When HgSrO2 [No. 166] is calculated with HSE06, the calculated energy band gap is 4.0 eV.
When GaRuZr [No. 189] is calculated with PBE, the shear modulus is 51 GPa and the E is 139 GPa.
We ran HSEsol on matlockite-type lead fluorobromide and found that its volume per atom is 22 Å³ per atom. In the lab, PbBrF (P4/nmm) shows a volume of 22.10 Å³/atom (diffraction).
When CuPt-ordered AlGaAs2 is calculated with r2SCANh, the volume per atom is 23 Å³ per atom.
When Mg4Ir4BP [C2] (no spin) is calculated with r2SCAN, the heat of formation is -0.6 eV per atom.
We ran G0W0@r2SCAN on calcite-type cadmium carbonate and found that its lowest direct r2SCAN+G0W0 bandgap is 6.56 eV and its minimum direct gap minus fundamental gap from G0W0 on top of r2SCAN is 0.91 eV.
We ran r2SCAN+D4 on C5H2N2Cl6 [No. 5] and found that its heat of formation is -0.1 eV per atom.
When Rb2CaPbBr6 [P4/m] is calculated with r2SCAN+rVV10, the net magnetic moment μ is 0.0 μ_B/atom.
When Mg3NaRbO4 [No. 8] is calculated with r2SCAN, the calculated energy band gap is 3.3 eV.
We ran r2SCAN on AuPt2CaSi [No. 129] and found that its heat of formation is -0.8 eV per atom.
We ran PBEsol+DMFT at 600 K with a fixed double counting on Co3PtH [Pm-3m] (double counting: fixed, kelvin: 600) and found that its smaller of the magnetic-ion shares of the valence and conduction band edge states in DMFT, taken as 0 when no gap exists or a wide band sets it is 0.0 % and its average long-lived magnetic moment of the Co atoms from DMFT is 0.9 Bohr magnetons.
We ran r2SCAN+U+V (U and V by linear response) on Cr5SBr8 [No. 12] (element: Cr) and found that its largest magnetic moment on any atom calculated with r2SCAN+U+V is 3.62 Bohr magnetons.
When lithium aluminate [No. 186] is calculated with the Bethe-Salpeter equation (on r2SCAN's bands), the lowest singlet exciton binding energy from the Bethe–Salpeter equation is 0.754 eV, the splitting between the lowest singlet and the lowest bright exciton is 0.000 meV, the total oscillator strength per unit volume of the lowest-energy bright exciton is 10.48 per nm³, the polarization-maximized oscillator strength of the lowest bright excitonic transition is 15.7 per nm³ and the singlet–triplet energy gap ΔEST is 180.2 meV.
We ran r2SCAN+rVV10 on lithium scandate [No. 141] and found that its net magnetic moment μ is 0.0 μ_B/atom.
When Ir4KB4 [No. 86] is calculated with r2SCAN, the ρ is 12.19 g/cc, the atomisation energy per atom is 6.31 eV per atom and the electronic DOS g(EF) is 0.315 per eV per atom.
We ran r2SCAN on CrMnRbSe2 [No. 156] and found that its net magnetic moment μ is 0.0 μ_B/atom.
We ran r2SCAN on Ba2LuBiO6 [I4/m] and found that its volume per atom is 15 Å³ per atom.
When anti-Ruddlesden–Popper Ca4As2O is calculated with r2SCAN, the bulk modulus is 62 GPa.
When Nb3Ti2S2 [No. 139] is calculated with r2SCAN, the net magnetic moment μ is 0.0 μ_B/atom.
When ScTeCl [No. 59] is calculated with PBE, the volume per atom is 32 Å³ per atom.
We ran r2SCAN on LuKO2 [No. 166] and found that its calculated energy band gap is 4.3 eV.
When MnVO4 [C2/c] is calculated with PBE, the volume per atom is 13 Å³ per atom.
When Lu2Rb2TeS3 [No. 160] is calculated with r2SCAN+rVV10, the ρ is 5.54 g/cc, the signed distance to the hull of all other phases (positive above) is 33 meV per atom and the atomisation energy per atom is 4.78 eV per atom.
When Ta2BC [No. 59] is calculated with r2SCAN, the signed distance to the hull of all other phases (positive above) is 3 meV per atom.